LiMgPdSn (F-43m): calculated and measured properties

Volume. Calculations give 16.02 Å³/atom with DFT-LDA, 16.67 Å³/atom with r²SCAN+rVV10, 16.58 Å³/atom with PET-OMAD-S (machine-learned potential), 16.85 Å³/atom with HSE06 hybrid DFT, 17.3 Å³/atom with DFT (PBE), 16.83 Å³/atom with PET-MAD-S 1.6 (machine-learned potential), 17.15 Å³/atom with vdW-DF-cx, 16.77 Å³/atom with HISS, 16.85 Å³/atom with r2SCAN meta-GGA, 17.45 Å³/atom with optB88-vdW, 16.6 Å³/atom with revTPSS, 16.6 Å³/atom with DFT (PBEsol), 17.23 Å³/atom with PET-OMat-S (machine-learned potential) and 17.25 Å³/atom with MACE-MPA-0 (machine-learned potential). Measurements give 16.54 Å³/atom (diffraction).

Lattice constant a. Calculations give 6.427 Å with DFT (PBEsol) and 6.456 Å with r2SCAN meta-GGA. In the lab it is 6.412 Å (powder X-ray diffraction).